{"compound": "HgPbI4", "space_group": "R-3m", "method": "PBE+rVV10L", "formation energy [eV atom⁻¹]": -0.67}
{"compound": "magnesium titanium trioxide (MgTiO3)", "space_group": "P4mm", "system": "at 10 GPa", "method": "HSEsol", "calculated electronic band gap [eV]": 4.25, "observed": "MgTiO3 (geikielite, R-3) at ambient pressure: band gap 3.7 eV"}
{"compound": "HgCd2F6", "space_group": "P-3m1", "system": "+3% (0001) biaxial strain", "method": "r2SCAN", "remark": "doubtful", "reciprocal of the direction-averaged inverse hole effective mass [m_0]": 7.689}
{"compound": "InSc2N3", "space_group": "Immm", "method": "PET-OMAD-S (machine-learned potential)", "lowest zone-center optical phonon frequency (negative if imaginary) [cm^-1]": 143.2}
{"compound": "potassium tetrasilicate (K2Si4O9)", "space_group": "P-1", "system": "-2.4% [100] uniaxial strain", "method": "MACE-MPA-0 (machine-learned potential)", "atomic volume [A^3/atom]": 16.5, "observed": "unstrained K2Si4O9 (P63/m): volume 12.00 Å³/atom (diffraction)"}
{"compound": "Mo3Zr3Si2", "space_group": "R32", "system": "+2% (0001) biaxial strain, out-of-plane dimension fixed", "method": "PBEsol", "⟨dNN⟩ [Å]": 2.635, "d_min(Mo–first shell) [Å]": 2.586, "maximum first-shell bond length around molybdenum [Å]": 3.221}
{"compound": "Nb2CN", "space_group": "Pm", "system": "-3% (100) biaxial strain, out-of-plane dimension fixed", "method": "PBEsol", "near-Fermi-level density of states (DOS, window half-width ≈ 0.4 eV) [states/eV per atom]": 0.369, "strain-induced change in total energy [meV/atom]": 48.55, "direction-averaged in-plane stress σip (positive for tension) [GPa]": -25.98}
{"compound": "Sn2V", "space_group": "P6422", "method": "PBEsol", "atomic volume [A^3/atom]": 19.0, "observed": "Sn2V (Fddd): volume 20.24 Å³/atom (diffraction)"}
{"compound": "ordered Cd0.5Zn0.5S", "space_group": "P3m1", "method": "PBEsol", "electron effective mass m* [m_0]": 0.14}
{"compound": "ε-InSe", "space_group": "P-6m2", "method": "LDA", "remark": "doubtful: the gap is so narrow that the bands may be crossed or inverted", "calculated electronic band gap [eV]": 0.10, "observed": "band gap 1.31 eV (4 K, near-band-edge photoluminescence peak)"}
{"compound": "InCuGa2", "space_group": "P4/mmm", "method": "MACE-MPA-0 (machine-learned potential)", "remark": "doubtful: it relaxed to a cell whose proportions differ from the given one's by over 8%", "single-crystal elastic constant C11 [GPa]": 67.36, "single-crystal elastic constant C12 [GPa]": 56.83, "single-crystal elastic constant C13 [GPa]": 48.24, "single-crystal elastic constant C33 [GPa]": 49.48, "single-crystal elastic constant C44 [GPa]": -4.60}
{"compound": "SnRu2Sr3O9", "space_group": "P4/mmm", "method": "MACE-MPA-0 (machine-learned potential)", "GH [GPa]": 68.84, "polycrystalline Young's modulus (Hill) [GPa]": 180.3, "single-crystal elastic constant C11 [GPa]": 249.9, "single-crystal elastic constant C12 [GPa]": 110.0, "single-crystal elastic constant C13 [GPa]": 110.9, "single-crystal elastic constant C33 [GPa]": 256.6}
{"compound": "ordered Ga0.6Al0.4As", "space_group": "R3m", "method": "LDA", "electron effective mass m* [m_0]": 0.06}
{"compound": "Ga2AlP2Sb", "space_group": "Imm2", "method": "r2SCAN", "lowest zone-center optical phonon frequency (negative if imaginary) [cm^-1]": 74.70}
{"compound": "Gd2O3", "space_group": "C2/m", "method": "PBE", "atomic volume [A^3/atom]": 14.5, "observed": "Gd2O3 (Ia-3): volume 15.70 Å³/atom (diffraction)"}
{"compound": "Al10CrW", "space_group": "P312", "method": "SevenNet-l3i5 (machine-learned potential)", "formation energy [eV atom⁻¹]": -0.17}